Compound & Symmetry & Method & Result & measured \\
\hline
AlCdFS$_{2}$ & P4/mmm & PET-MAD-S 1.6 (machine-learned potential) & shear modulus (Hill average) 52.48 GPa; Young's modulus (Hill average) 134.5 GPa; elastic constant C11 172.5 GPa; elastic constant C12 99.28 GPa; elastic constant C13 33.75 GPa; elastic constant C33 246.4 GPa & - \\
CaO$_{2}$Sn & P4mm & PET-OMat-S (machine-learned potential) & shear modulus (Hill average) 11.48 GPa; Young's modulus (Hill average) 29.80 GPa; elastic constant C11 66.47 GPa; elastic constant C12 43.17 GPa; elastic constant C13 6.45 GPa; elastic constant C33 23.91 GPa & - \\
HfTaAlC & P-3m1 & PET-MAD-S 1.6 (machine-learned potential) & shear modulus (Hill average) 118.0 GPa; Young's modulus (Hill average) 280.9 GPa; elastic constant C11 292.2 GPa; elastic constant C12 62.43 GPa; elastic constant C13 92.72 GPa; elastic constant C33 280.9 GPa & - \\
AlBFe$_{3}$ & Pm$\bar{3}$m & PET-OMat-S (machine-learned potential) & shear modulus (Hill average) 97.59 GPa; Young's modulus (Hill average) 245.3 GPa; elastic constant C11 386.7 GPa; elastic constant C12 58.52 GPa; elastic constant C44 67.97 GPa & - \\
Ba2Te3 & I41md & MACE-MPA-0 (machine-learned potential) & shear modulus (Hill average) 12.17 GPa; Young's modulus (Hill average) 31.81 GPa; elastic constant C11 58.75 GPa; elastic constant C12 4.45 GPa; elastic constant C13 17.44 GPa; elastic constant C33 51.73 GPa & - \\
Al$_{2}$CoRu & P4/mmm & SevenNet-l3i5 (machine-learned potential) & shear modulus (Hill average) 82.26 GPa; Young's modulus (Hill average) 216.3 GPa; elastic constant C11 318.5 GPa; elastic constant C12 132.0 GPa; elastic constant C13 140.4 GPa; elastic constant C33 287.9 GPa & - \\
ordered In$_{0.8}$Al$_{0.2}$Sb$_{0.2}$As$_{0.8}$ & Cm & SevenNet-l3i5 (machine-learned potential) & shear modulus (Hill average) 21.16 GPa; Young's modulus (Hill average) 55.66 GPa; Poisson's ratio (Hill average) 0.315; Vickers hardness (empirical estimate) 3.195 GPa; longitudinal speed of sound in a polycrystal 3.931 km/s; transverse speed of sound in a polycrystal 2.042 km/s & - \\
CoLa$_{2}$S$_{6}$Ti & P4/mmm & MACE-MPA-0 (machine-learned potential) & shear modulus (Hill average) 26.36 GPa; Young's modulus (Hill average) 71.47 GPa; elastic constant C11 122.3 GPa; elastic constant C12 78.05 GPa; elastic constant C13 52.12 GPa; elastic constant C33 133.6 GPa & - \\
titanium orthosilicate & F$\bar{4}$3m & rigid-ion Morse (force field) & shear modulus (Hill average) 34.39 GPa; Young's modulus (Hill average) 93.32 GPa; elastic constant C11 132.7 GPa; elastic constant C12 96.51 GPa; elastic constant C44 52.79 GPa; Poisson's ratio (Hill average) 0.357 & - \\
trilithium arsenide & Fm$\bar{3}$m & GGA-PBEsol & shear modulus (Hill average) 35.07 GPa; Young's modulus (Hill average) 81.80 GPa; elastic constant C11 61.17 GPa; elastic constant C12 30.68 GPa; elastic constant C44 60.63 GPa & - \\
rutile TiO2 & P42/mnm & GGA-PBE & shear modulus (Hill average) 109.1 GPa; Young's modulus (Hill average) 278.5 GPa; elastic constant C11 258.2 GPa; elastic constant C12 169.2 GPa; elastic constant C13 147.1 GPa & shear modulus 115 GPa (rutile, isotropic average), Young's modulus 283 GPa (rutile, ceramic), C11 273 GPa (rutile, single crystal, 293 K), C12 176.6 GPa (rutile), C13 146 GPa \\
ZrTiN2 & P4/mmm & PET-OMat-S (machine-learned potential) & shear modulus (Hill average) 134.7 GPa; Young's modulus (Hill average) 343.5 GPa; elastic constant C11 425.9 GPa; elastic constant C12 202.5 GPa; elastic constant C13 133.1 GPa; elastic constant C33 503.6 GPa & - \\
MoN$_{2}$Ti & P$\bar{3}$m1 & PET-OMat-S (machine-learned potential) & shear modulus (Hill average) 182.3 GPa; Young's modulus (Hill average) 454.4 GPa; elastic constant C11 478.5 GPa; elastic constant C12 154.3 GPa; elastic constant C13 209.0 GPa; elastic constant C33 624.1 GPa & - \\
LaO$_{6}$Y$_{3}$ & Pm & MACE-MPA-0 (machine-learned potential) & shear modulus (Hill average) 42.05 GPa; Young's modulus (Hill average) 113.3 GPa & - \\
Li2ZrWO6 & P4/m & GGA-PBEsol & shear modulus (Hill average) 84.84 GPa; Young's modulus (Hill average) 212.4 GPa; elastic constant C11 215.6 GPa; elastic constant C12 110.6 GPa; elastic constant C13 49.14 GPa & - \\
Ga$_{2}$HfMo$_{2}$Sc & Amm2 & PET-OMAD-S (machine-learned potential) & shear modulus (Hill average) 60.47 GPa; Young's modulus (Hill average) 158.1 GPa & - \\